Simulation summary

Task: estimate the MACE-MPA-0 (machine-learned potential) result for orthorhombic SnZrHfBa3O9 (Amm2).
Answer: Voigt–Reuss–Hill shear modulus 87.48 GPa and VRH-averaged elastic modulus E 218.6 GPa

Task: estimate the PBE result for monoclinic CoZrHfP (P21/m) (-2.25% uniaxial strain along [100]).
Answer: V/N 16.3 Å³ per atom

In the lab, MoS2 (P63/mmc) shows an electron mass of 0.85 m_e (approximate, electron-doped surface layer, density of order 1e13 cm-2, ARPES).
Q: What does vdW-DF-cx give for 3R-molybdenum disulfide (R3m) (+1.5% shear strain between [0001] and [11-20]) (remark: doubtful: the result may have an error that comes from the set-up or the analysis)?
A: The average electron effective mass is 0.62 m_0.

Task: estimate the PBEsol result for rhombohedral TaScC2 (R-3m) (+1.6% biaxial strain in the (0001) plane, other dimensions held).
Answer: near-Fermi-level density of states (DOS, window half-width ≈ 0.2 eV) 0.151 states/eV per atom, average Fermi velocity 5.892 10⁵ m/s, elastic strain energy 11.00 meV/atom and direction-averaged in-plane stress σip (positive for tension) 9.261 GPa

Measurements on SiO2 (amorphous, fused silica) find a band gap of 8.7 eV.
Q: What does PBEsol give for orthorhombic SiO2 (silica) (C2221)?
A: The computed Eg is 5.64 eV.

Q: What does PBE give for trigonal Al2InNP2 (P3m1) (remark: doubtful)?
A: The C44 is 34.58 GPa, the VRH Poisson's ratio is 0.321, the Vickers hardness (empirical model) is 5.246 GPa, the longitudinal wave velocity of the polycrystalline aggregate is 6.071 km/s, the isotropic aggregate VS is 3.119 km/s and the Debye temperature from elastic wave velocities is 390.0 K.

Q: What does vdW-DF2 give for rhombohedral NbCrCSi (R3m) (remark: doubtful: it includes the strain energy of another functional's geometry)?
A: The formation enthalpy is 0.01 eV/atom.

Task: estimate the PBE result for tetragonal CoRuTaTi (P4mm) (+3% biaxial strain in the (110) plane, other dimensions held).
Answer: computed Eg 0.00 eV

Task: estimate the MACE-MPA-0 (machine-learned potential) result for tetragonal LuSi2TaO8 (I-4m2).
Answer: V/N 11.1 Å³ per atom

Q: What does HSE06 give for rhombohedral YInO3 (yttrium indium oxide) (R32)?
A: The computed smallest direct gap is 4.393 eV.

Task: estimate the PBEsol result for cubic PbTiSr2O6 (Fm-3m) (remark: without LO-TO splitting).
Answer: highest optical phonon frequency at Γ 793 cm-1

Q: What does PET-OMat-S (machine-learned potential) give for Ti4HfCN4 (R3m) (-0.75% biaxial strain in the (0001) plane)?
A: The elastic strain energy is 1.744 meV/atom and the direction-averaged in-plane stress σip (positive for tension) is -3.676 GPa.

Experiment gives TaSe2 (P63/mmc) a volume of 21.75 Å³/atom (diffraction).
Q: What does r2SCAN+rVV10 give for 3R-tantalum diselenide?
A: The V/N is 22.3 Å³ per atom.

Task: estimate the SevenNet-l3i5 (machine-learned potential) result for PbGe3 (P-4m2) (on the lattice of SnGe3).
Answer: Voigt–Reuss–Hill shear modulus 13.38 GPa, VRH-averaged elastic modulus E 37.77 GPa, C11 88.19 GPa, C12 62.48 GPa, C13 63.14 GPa and C33 86.88 GPa

Q: What does PBE+U give for tetragonal Zn2Mn4Cs2O7 (P42/mnm)?
A: The unit-cell parameter a is 11.41 Å and the lattice constant c is 3.603 Å.

Q: What does r²SCAN give for tetragonal AlMnLa2O6 (P4/mmm) (at 4 GPa) (remark: doubtful)?
A: The spin polarization near the Fermi level is 88.91 %.

Task: estimate the r²SCAN result for LaRu2Cd2B (P4/mmm) (+4.5% biaxial strain in the (001) plane, other dimensions held).
Answer: near-Fermi-level density of states (DOS, window half-width ≈ 0.2 eV) 0.574 states/eV per atom, elastic strain energy 64.17 meV/atom and direction-averaged in-plane stress σip (positive for tension) 11.15 GPa

When MnSr2O4 (K2NiF4 type, I4/mmm) at ambient pressure is measured, the ordered moment is 2.42 μB (for Mn, along c, neutron diffraction).
Task: estimate the PBE result for K2NiF4-type MnSr2O4 (at 6 GPa).
Answer: maximum atom-resolved spin moment 2.600 μB

Task: estimate the PBE result for trigonal Sb2AlAs3 (P3m1).
Answer: V/N 32.1 Å³ per atom

Task: estimate the vdW-DF-C09 result for orthorhombic Ga4NiFeLa2 (Amm2).
Answer: magnetic moment per atom 0.25 μB/atom

Task: estimate the LDA result for orthorhombic GaB3N2Sb2 (Pmm2).
Answer: near-Fermi-level density of states (DOS, window half-width ≈ 0.2 eV) 0.105 states/eV per atom

Q: What does PET-OMat-S (machine-learned potential) give for monoclinic In3BAs4 (Pm) (remark: without LO-TO splitting)?
A: The highest optical phonon frequency at Γ is 556 cm-1.

Task: estimate the PBE result for K2Te3 (Pnma) (+2.25% biaxial strain in the (001) plane).
Answer: elastic strain energy 2.984 meV/atom and direction-averaged in-plane stress σip (positive for tension) 0.535 GPa

Q: What does GFN1-xTB (tight binding) give for monoclinic MoWS2Se2 (Pm) (-4.5% biaxial strain in the (001) plane, other dimensions held)?
A: The directionally averaged hole effective mass (harmonic mean) is 0.919 m_0, the elastic strain energy is 49.26 meV/atom and the direction-averaged in-plane stress σip (positive for tension) is -10.84 GPa.

Q: What does rev-vdW-DF2 give for tetragonal BiSc2O4I (P4/mmm)?
A: The computed smallest direct gap is 2.269 eV.

Q: What does PBE give for hexagonal CoZr2Sc3 (P63/mmc)?
A: The unit-cell parameter a is 6.146 Å and the lattice constant c is 7.682 Å.

Q: What does PBE give for tetragonal GeBiGaS4 (I-4m2)?
A: The V/N is 22.4 Å³ per atom.

Task: estimate the LDA result for monoclinic CdNiPt2 (C2/m) (-0.5% biaxial strain in the (010) plane).
Answer: distance from Pt to its farthest first-shell neighbor 2.806 Å and (010) out-of-plane strain 0.550 %

Q: What does PBEsol give for rock-salt PbSe (Fm-3m) (+1% biaxial strain in the (111) plane)?
A: The elastic strain energy is 1.231 meV/atom and the direction-averaged in-plane stress σip (positive for tension) is 0.716 GPa.

Q: What does HSE06@PBE give for trigonal GeSi5C6 (P3m1) (+3% uniaxial strain along [11-20])?
A: The computed smallest direct gap is 4.080 eV.

Q: What does WC give for MgSnO2 (P4mm)?
A: The computed smallest direct gap is 1.877 eV.

Task: estimate the PBEsol+U result for monoclinic ZnMg5O6 (C2/m) (+4.5% shear strain between [001] and [010]).
Answer: average electron effective mass 0.33 m_0